When PbCsCl3 (space group Pm-3m, cubic) (on the lattice of CsPbBr3) is calculated with r2SCAN, the harmonic average of the effective mass of holes over crystal directions is 0.302 m_0.
We ran OFR2 on Sn2BiScSe2S3 (space group Cm) (+3.6% biaxial strain in the (001) plane, other dimensions held) and found that its harmonic average of the effective mass of holes over crystal directions is 0.461 m_0.
When β-tridymite SiO2 (space group P63/mmc) (+1.2% shear strain between [1-100] and [0001]) is calculated with HSE06 (remark: doubtful), the harmonic average of the effective mass of holes over crystal directions is 1.410 m_0.
We ran PBEsol on CdCaC2O6 (space group R-3, rhombohedral) (on the lattice of CaMgC2O6) and found that its harmonic average of the effective mass of holes over crystal directions is 1.665 m_0.
When WZrCaO6 (space group P312, trigonal) is calculated with r2SCAN (remark: doubtful), the harmonic average of the effective mass of holes over crystal directions is 4.132 m_0.
When Ag2SrTe2 (space group P-3m1, trigonal) is calculated with LDA, the harmonic average of the effective mass of holes over crystal directions is 0.170 m_0.
We ran rVV10 on Si2H4O2SSe (space group Pc, monoclinic) and found that its harmonic average of the effective mass of holes over crystal directions is 4.473 m_0.
When 2H-NiSrO3 (-1.5% uniaxial strain along [1-100]) is calculated with r2SCAN (remark: doubtful), the harmonic average of the effective mass of holes over crystal directions is 3.763 m_0.
We ran PBEsol on hexagonal perovskite NiBaO3 (+2% biaxial strain in the (0001) plane, other dimensions held) (remark: doubtful) and found that its harmonic average of the effective mass of holes over crystal directions is 2.278 m_0.
We ran r²SCAN+rVV10 on orthorhombic GeS (space group Pnma) and found that its harmonic average of the effective mass of holes over crystal directions is 1.028 m_0 and its median photon energy of the optical transitions is 4.397 eV. As measured, GeS (Pnma) has a hole mass of 1.59 m_e (orthorhombic layered, along b, 77 K, ARPES).
We ran r2SCAN on WHfO5 (space group Pm, monoclinic) (remark: doubtful) and found that its harmonic average of the effective mass of holes over crystal directions is 2.551 m_0.
When BiLiK2 (space group Cmcm, orthorhombic) is calculated with optPBE-vdW, the harmonic average of the effective mass of holes over crystal directions is 1.431 m_0, the shear modulus (VRH average) is 8.18 GPa, the Hill Young's modulus EH is 20.55 GPa, the Poisson's ratio (Hill) is 0.256 and the aggregate compressional wave velocity VP is 2.770 km/s.
We ran HSE06 on SrSnO3 (space group Imma) (+3.6% uniaxial strain along [010], other dimensions held) (remark: doubtful) and found that its harmonic average of the effective mass of holes over crystal directions is 1.649 m_0.
We ran HSE06+D3 on C4H16B5NO11 (space group P1, triclinic) (remark: doubtful) and found that its harmonic average of the effective mass of holes over crystal directions is 7.441 m_0.
When RbCl2 (space group I4/mmm, tetragonal) (+3% biaxial strain in the (110) plane) is calculated with BEEF-vdW (remark: doubtful), the harmonic average of the effective mass of holes over crystal directions is 2.362 m_0.
We ran PBEsol on PbSr5Se6 (space group P-31m, trigonal) and found that its harmonic average of the effective mass of holes over crystal directions is 0.547 m_0, its shear modulus (VRH average) is 25.65 GPa, its Hill Young's modulus EH is 64.78 GPa, its C11 is 71.89 GPa and its C12 is 33.13 GPa.
When alpha-CF4 (space group C2/c, monoclinic) (at 4 GPa) is calculated with rVV10 (remark: doubtful), the harmonic average of the effective mass of holes over crystal directions is 5.857 m_0.
We ran HSE06 on LaAuO2 (space group Pnnm) (+1.5% biaxial strain in the (010) plane) (remark: doubtful) and found that its harmonic average of the effective mass of holes over crystal directions is 0.728 m_0.
We ran PBEsol on TlBiF6 (space group Fm-3m, cubic) (-1.2% uniaxial strain along [001]) (remark: doubtful) and found that its harmonic average of the effective mass of holes over crystal directions is 0.703 m_0.
When Ag3PS4 (space group Pmn21, orthorhombic) (-1.2% uniaxial strain along [010]) is calculated with GLLB-SC, the harmonic average of the effective mass of holes over crystal directions is 0.902 m_0.
When C18H22As2O4 (space group P-1) is calculated with r²SCAN+D3(BJ) (remark: doubtful), the harmonic average of the effective mass of holes over crystal directions is 3.115 m_0.
When C7H5NS5 (space group P-1, triclinic) (-1.5% uniaxial strain along [100], other dimensions held) is calculated with rVV10, the harmonic average of the effective mass of holes over crystal directions is 1.272 m_0.
When Al3InBAs5 (space group Cm, monoclinic) is calculated with vdW-DF, the harmonic average of the effective mass of holes over crystal directions is 0.206 m_0.
We ran r2SCAN on wurtzite-stannite ZnCu2GeS4 (space group Pmn21, orthorhombic) and found that its harmonic average of the effective mass of holes over crystal directions is 0.524 m_0.
We ran r²SCAN+D3(BJ) on P4S9 (space group P21/c, monoclinic) (+2% uniaxial strain along [100], other dimensions held) (remark: doubtful) and found that its harmonic average of the effective mass of holes over crystal directions is 3.005 m_0.
We ran PBEsol on Ga4AlP2As3 (space group Imm2) and found that its harmonic average of the effective mass of holes over crystal directions is 0.168 m_0 and its median photon energy of the optical transitions is 4.144 eV.
When AgCuAlInSe4 (space group I-4) is calculated with r2SCAN, the harmonic average of the effective mass of holes over crystal directions is 0.228 m_0, the shear modulus (VRH average) is 20.59 GPa, the Hill Young's modulus EH is 55.57 GPa, the C11 is 79.15 GPa and the C12 is 55.22 GPa.
When orthorhombic ZnGeN2 (space group Pna21) (+2% uniaxial strain along [001]) is calculated with PBEsol, the harmonic average of the effective mass of holes over crystal directions is 0.474 m_0, the energy relative to the unstrained structure is 4.554 meV/atom and the axial stress under uniaxial loading (tensile positive) is 6.589 GPa.
When P3Cl14Br (space group I4/m, tetragonal) (-3% uniaxial strain along [110], other dimensions held) is calculated with r2SCAN (remark: doubtful), the harmonic average of the effective mass of holes over crystal directions is 4.465 m_0.
We ran PBEsol+D3(BJ) on BeLi2F4 (space group I-42m) and found that its harmonic average of the effective mass of holes over crystal directions is 1.950 m_0.
When AlIn2N3 (space group P3m1, trigonal) (+1% uniaxial strain along [0001]) is calculated with LDA, the harmonic average of the effective mass of holes over crystal directions is 0.239 m_0.
We ran r2SCAN on AgLa5S8 (space group I-4, tetragonal) (+1.6% biaxial strain in the (100) plane) (remark: doubtful) and found that its harmonic average of the effective mass of holes over crystal directions is 1.078 m_0.